formula	space group	system	method	remark	result	observed
Li2MgCdN2	#160	-	PBEsol+SOC	-	m_e* 0.11 m_0	-
C18H19Br2FeN6O3S2	#9	-	r²SCAN+rVV10	-	volume per atom 11.1 Å³/atom	-
BiAs5S2Te7	Cm	-	r²SCAN+D3(BJ)	-	formation energy per atom -0.03 eV per atom	-
GeSi7	#8	-	GGA-PBEsol	-	volume per atom 20.4 Å³/atom	-
Ti2Ta2N3	#139	-	r²SCAN	-	theoretical density 10.51 g/cm^3; mean NN distance 2.126 Å; cell parameter a 4.307 Å; unit cell dimension c 8.514 Å; mean bond length between the Ta site and its 4 nearest neighbours 2.141 Å	-
FeRh2In	#123	-	SCAN+rVV10	doubtful: it includes the strain energy of another functional's geometry	formation energy per atom -0.36 eV per atom	-
Ta2Si	I4/mcm	+2.4% uniaxial strain along [110], other dimensions held	GGA-PBEsol	-	DOS near E_F (about ±0.2 eV) 0.561 states/eV per atom; strain energy per atom 10.57 meV per atom; uniaxial normal stress (compression negative) 8.739 GPa	-
La3CuSnSe7	P63	+1% biaxial strain in the (0001) plane	r²SCAN	-	strain energy per atom 1.177 meV per atom; average in-plane stress (tensile positive) 0.742 GPa	-
Cr2Co3	#139	-	SevenNet-l3i5 (machine-learned potential)	-	single-crystal elastic constant C44 139.6 GPa; Hill-averaged Poisson ratio 0.354; polycrystalline longitudinal sound velocity 6.687 km s⁻¹; isotropic aggregate V_S 3.176 km s⁻¹; Θ_D (elastic) 482.3 K	-
In2Al3As4Sb	#119	-	HSE06	-	formation energy per atom -0.44 eV per atom	-
MoSn3S8	#156	-	HSE06	doubtful: it includes the strain energy of another functional's geometry	formation energy per atom -0.36 eV per atom	-
Cr5Fe3	#65	-	GGA-PBEsol	-	theoretical E_gap 0.00 eV	-
Y2HfIr3	#123	-	r²SCAN	-	volume per atom 19.1 Å³/atom	-
In2GaBN4	#121	-	r²SCAN	-	volume per atom 11.6 Å³/atom	-
Cs4Pb2Cl4IBr3	#38	-	GGA-PBEsol	-	volume per atom 40.6 Å³/atom	-
TaW4S9Te	#160	-	r²SCAN+D3(BJ)	-	cell parameter a 3.235 Å; unit cell dimension c 93.29 Å; theoretical density 7.851 g/cm^3; mean NN distance 2.440 Å	-
MnPd3Ni4	#139	-	PET-OMat-S (machine-learned potential)	-	incompressibility 158 GPa	-
anti-CdI2-type ditantalum carbide	-	(11-20)-plane biaxial strain: +3%, cell clamped out of plane	r²SCAN	-	DOS near E_F (about ±0.2 eV) 0.237 states/eV per atom; strain energy per atom 46.88 meV per atom; average in-plane stress (tensile positive) 16.85 GPa	-
RuCoNi2	#44	-	r²SCAN	-	magnetization M 1.01 μB/atom	-
Ti4AuAsN2	#187	-	MACE-MPA-0 (machine-learned potential)	-	single-crystal elastic constant C44 68.79 GPa; Hill-averaged Poisson ratio 0.314; polycrystalline longitudinal sound velocity 5.866 km s⁻¹; isotropic aggregate V_S 3.057 km s⁻¹; Θ_D (elastic) 429.9 K	-
CrVO4 (chromium(III) vanadate)	#65	-	r²SCAN	-	theoretical density 4.787 g/cm^3; mean NN distance 1.892 Å; cell parameter a 6.302 Å; cell parameter along the b axis 6.393 Å; unit cell dimension c 2.875 Å; mean bond length between the Cr site and its 6 nearest neighbours 1.932 Å	-
PdCo4	#87	-	r²SCAN	-	magnetization M 1.53 μB/atom	-
KRbU2O6	Fm-3m	+2% uniaxial strain along [111]	MACE-MPA-0 (machine-learned potential)	-	volume per atom 16.6 Å³/atom	-
InTaO4 (indium orthotantalate)	#30	-	HSE06	-	volume per atom 12.1 Å³/atom	InTaO4 (P2/c): volume 11.98 Å³/atom (diffraction)